N substituting for O in LiInO2 in R-3m (1 in 14) was studied in GGA-PBEsol, where its substitutional energy equals 5.04 eV.
Within BLYP, a Ga_Pt center (site 2 of 3) in Ir1 Pt3 Si4 in Pm, #6 (8.33% Ga) is found to have a DOS within ~0.4 eV of EF of 0.241 states/eV per atom.
Experiment gives Ag (Fm-3m) a mean surface energy of 1.1 J/m². The (100) surface of Ag in C2/m (7.3 Å film) was studied in SCC-DFTB (tight binding), where its surface energy per unit area equals 1.28 J m-2.
Within vdW-DF-cx, Ge1 Sb2 Zn1 in P-4m2, #115 is found to have a DOS within ~0.2 eV of EF of 0.416 states/eV per atom.
fergusonite LaNbO4 in C2/c was studied in r²SCAN, where its shear modulus (VRH average) equals 38.67 GPa, its Young's modulus (Voigt–Reuss–Hill average) equals 103.0 GPa, its νH equals 0.331, its polycrystalline P-wave velocity equals 5.116 km s⁻¹, its S-wave velocity of the polycrystalline material equals 2.570 km s⁻¹ and its ΘD (elastic) equals 356.2 K.
Measurements on bulk InAs0.4Sb0.6 (alloy, F-43m) find an optical gap of 0.1 eV (298 K, approximate composition of gap minimum; may be raised by Moss-Burstein shift, optical absorption). The (11-20) surface of ordered InAs0.4Sb0.6 in R3m, #160 (6.7 Å film) was studied in HSE, where its calculated lowest direct bandgap equals 1.122 eV.
The (11-20) surface of C1 Hf2 N1 in R-3m, #166 (9.7 Å film) was studied in GGA-PBE, where its DOS within ~0.2 eV of EF equals 0.367 states/eV per atom.
Within PBE+D3(BJ), a sheet of NbSSe in P-3m1 (1 layer) (remark: doubtful) is found to have a work function φ of 5.82 eV.
Nb3WO8 in C222 was studied in revPBE, where its formation energy per atom equals -2.21 eV per atom.
When O2 Ti1 (phase not stated) is measured, the electron affinity is 4.2 eV (approximate, solar cell photoanode). Within GGA-PBEsol, the (10-11) surface of O2 Ti1 in P3_221, #154 (3.9 Å film) is found to have an E_vac − E_CBM of 4.76 eV.
A V_Ag^{0} center (site 1 of 2) in Ag1 Li1 in P3m1, #156 (36-atom cell) was studied in GGA-PBE, where its DOS within ~0.4 eV of EF equals 0.346 states/eV per atom.
Experiment gives Ga1 I3 O9 (P63) a volume of 14.56 Å³/atom (290 K, diffraction). Ga1 I3 O9 in P6_3, #173 was studied in r²SCAN, where its V/N equals 14.7 Å^3/atom.
F substituting for O in layered LiCoO2 in R-3m (1 in 14) was studied in GGA-PBE, where its calculated largest energy gap near the Fermi level equals 0.311 eV and its calculated energy of the lowest unoccupied state relative to the highest occupied state equals 0.269 eV.
Within PET-MAD-S 1.6 (machine-learned potential), the (11-20) surface of Bi2 Ca1 Mg2 in P-3m1, #164 (9.5 Å film) is found to have a surface energy per unit area of 0.62 J m-2.
Within RPBE, the (11-20) surface of Al2PAs in R-3m (9.1 Å film) is found to have a work function φ of 4.52 eV.
A V_Ca^{0} center in sodalite-type Ca4Al6O13 (46-atom cell) was studied in GGA-PBE, where its mean outward NN displacement Δr around the defect equals 0.215 angstrom and its displacement d_max of the most displaced host atom equals 0.587 angstrom.